Calculated properties

Crystal  Symmetry  System  Method  Remark  Result  observed
β-HgS  F4̄3m  Zn_Hg center, 12.5% Zn  HSE06  doubtful: differences from other cells or methods may come from unequal k-meshes, smearings or other settings  computed width of the largest electronic gap close to E_F 0.675 eV; computed energy gap between occupied and unoccupied states 0.675 eV  HgS (F-43m): optical gap 0.54 eV (film, absorption edge from transmission and reflection)
CdZn₇SeTe₇  P1  V_Zn⁰ center (site 1 of 7), 32-atom cell  HSE06  -  computed width of the largest electronic gap close to E_F 1.696 eV; computed energy gap between occupied and unoccupied states 0.000 eV  -
KCr₃O₈  P1̄  -  HISS  -  computed width of the largest electronic gap close to E_F 3.753 eV; computed energy gap between occupied and unoccupied states 3.753 eV; maximum local spin moment 2.559 μ_B  -
CoOsF₆  R3̄  Zn_Co center, 1 in 4  r2SCANh  doubtful  computed width of the largest electronic gap close to E_F 1.451 eV; computed energy gap between occupied and unoccupied states 1.451 eV; net μ_spin per cell 13 μ_B; maximum local spin moment 2.788 μ_B  -
RbNaMg₂P₂  P4mm  V_Rb⁰ center, 24-atom cell  PBEsol  -  computed width of the largest electronic gap close to E_F 1.314 eV; computed energy gap between occupied and unoccupied states 0.000 eV  -
chalcopyrite AgAlS₂  -  -  HSE06  -  computed width of the largest electronic gap close to E_F 3.141 eV; computed energy gap between occupied and unoccupied states 3.141 eV  band gap 3.13 eV (chalcopyrite)
Pb₂ScTaO₆  Pmm2  -  mTASK  -  computed width of the largest electronic gap close to E_F 4.081 eV; computed energy gap between occupied and unoccupied states 4.081 eV  -
SrCaTi₂O₆  I4̄2m  Sr_Ca⁰ center, 40-atom cell  GW (G₀W₀@PBEsol)  -  computed width of the largest electronic gap close to E_F 3.856 eV; computed energy gap between occupied and unoccupied states 3.856 eV  -
rutile-type ZrO₂  -  V_O⁰ center, 24-atom cell  HSE06@PBE  -  computed width of the largest electronic gap close to E_F 3.549 eV; computed energy gap between occupied and unoccupied states 1.625 eV  undoped ZrO2 (phase not stated): band gap 5.8 eV
wurtz-stannite Ag₂CdSiS₄  -  As_Cd center, 1 in 4  HSE06  -  computed width of the largest electronic gap close to E_F 1.357 eV; computed energy gap between occupied and unoccupied states 1.357 eV; net μ_spin per cell 1 μ_B; maximum local spin moment 0.380 μ_B  undoped Ag2CdSiS4 (Pmn21): band gap 2.56 eV (powder, diffuse reflectance)
VNbW2O10  P4mm  neutral O vacancy (next to 1 Nb and 1 W), 28-atom cell  HSE06  -  computed width of the largest electronic gap close to E_F 1.333 eV; computed energy gap between occupied and unoccupied states 0.740 eV; net μ_spin per cell 2 μ_B; maximum local spin moment 0.754 μ_B  -
InGa₅P₆  Pmm2  -  HSE06  -  computed width of the largest electronic gap close to E_F 2.172 eV; computed energy gap between occupied and unoccupied states 2.172 eV  -
Ga₇P₃As₃Sb  R3m  -  HSE06  -  computed width of the largest electronic gap close to E_F 0.557 eV; computed energy gap between occupied and unoccupied states 0.557 eV  -
Cs2RbInI4  P2/m  S substituting for I (next to 3 Cs, 1 In and 2 Rb), 1 in 16  DSH  doubtful  computed width of the largest electronic gap close to E_F 2.785 eV  -
Ga7As6Sb  I-4m2  neutral Ga vacancy (site 4 of 4), 28-atom cell  AM05  -  computed width of the largest electronic gap close to E_F 0.339 eV; computed energy gap between occupied and unoccupied states 0.000 eV  -
P4N3Cl11  R3  O substituting for N, 1 in 6  HSE03  -  computed width of the largest electronic gap close to E_F 1.781 eV; computed energy gap between occupied and unoccupied states 1.781 eV; net μ_spin per cell 1 μ_B; maximum local spin moment 0.218 μ_B  -
Ba₂LaRuO₆  P1̄  Baᵢ⁰ center, 30-atom cell  HSE06  not the ground state; doubtful: the run may have ended in a false, metastable or unconverged electronic or spin state  computed width of the largest electronic gap close to E_F 0.564 eV; computed energy gap between occupied and unoccupied states 0.000 eV; maximum local spin moment 1.568 μ_B  -
Ga3Al5PAs7  Pm  Cd substituting for Al (site 2 of 5), 10% Cd  HSE06  -  computed width of the largest electronic gap close to E_F 1.941 eV; computed energy gap between occupied and unoccupied states 0.000 eV  -
Ge₃S₂Se  P2₁/m  -  HISS  -  computed width of the largest electronic gap close to E_F 1.101 eV; computed energy gap between occupied and unoccupied states 1.101 eV  -
TiSnS₃Se  P3m1  Oᵢ⁰ center, 36-atom cell  r2SCAN+rVV10  -  computed width of the largest electronic gap close to E_F 0.301 eV; computed energy gap between occupied and unoccupied states 0.301 eV  -
BeO  P4₂/mnm  -  rSCAN  -  computed width of the largest electronic gap close to E_F 8.138 eV; computed energy gap between occupied and unoccupied states 8.138 eV  BeO (wurtzite, P63mc): band gap 10.6 eV
Al₇P₃As₄  P1  Sb_As center (site 4 of 4), 1 in 8  DD-r2SCANH  -  computed width of the largest electronic gap close to E_F 2.061 eV; computed energy gap between occupied and unoccupied states 2.061 eV  -
Rb2K2HgP2  R-3m  As substituting for P, 1 in 8  RS-DDH  -  computed width of the largest electronic gap close to E_F 1.996 eV; computed energy gap between occupied and unoccupied states 1.996 eV  -
Tl₃In₂I₅  C2/m  Cd_In center, 1 in 6  r2SCANh  doubtful  computed width of the largest electronic gap close to E_F 0.976 eV  -
Ga₅AlAs₆  P31m  V_Ga⁰ center (site 1 of 2), 36-atom cell  HSE06  -  computed width of the largest electronic gap close to E_F 1.177 eV; computed energy gap between occupied and unoccupied states 0.000 eV  -
Sc₂O₂ClBr  -  Se_Br center in a sheet, 1 in 4  HSE06  -  computed width of the largest electronic gap close to E_F 2.255 eV; computed energy gap between occupied and unoccupied states 1.471 eV; net μ_spin per cell 1 μ_B; maximum local spin moment 0.662 μ_B  -
Rb₃RhF₆  P1̄  -  LC-ωPBE  -  computed width of the largest electronic gap close to E_F 10.87 eV; computed energy gap between occupied and unoccupied states 10.87 eV  -
NbOBr₂  -  Sb_Nb center in a sheet, 1 in 8  LDA  doubtful  computed width of the largest electronic gap close to E_F 0.695 eV  -
wurtz-stannite MgCu₂SiS₄  -  Ag_Cu center, 12.5% Ag  PBEsol  -  computed width of the largest electronic gap close to E_F 1.674 eV; computed energy gap between occupied and unoccupied states 1.674 eV  undoped MgCu2SiS4 (Pmn21): band gap 3.2 eV (powder, UV/Vis/NIR diffuse reflectance)
CaMnSi₂O₆  C2/c  Ga_Si center, 1 in 8  PBE0  not the ground state  computed width of the largest electronic gap close to E_F 2.484 eV; computed energy gap between occupied and unoccupied states 1.047 eV; net μ_spin per cell 19 μ_B; maximum local spin moment 4.407 μ_B  -
Ga₆PAs₄Sb  Cm  V_Ga⁰ center (site 1 of 6), 36-atom cell  HSE06  -  computed width of the largest electronic gap close to E_F 0.303 eV; computed energy gap between occupied and unoccupied states 0.000 eV  -
delafossite AgInO2  R-3m  Al substituting for In, 1 in 7  r2SCAN+D3(BJ)-ATM  -  computed width of the largest electronic gap close to E_F 0.895 eV; computed energy gap between occupied and unoccupied states 0.895 eV  undoped AgInO2 (R-3m): optical gap 1.9 eV (optical onset)